DFT results

Crystal, Symmetry, Case, experiment, Method, V/N [A^3/atom]
tungsten disulfide, P6₃/mmc, -2.4% isotropic strain within the (0001) plane, unstrained WS2 (P63/mmc): volume = 17.68 Å³/atom (diffraction), PBE+D3(BJ), 16.7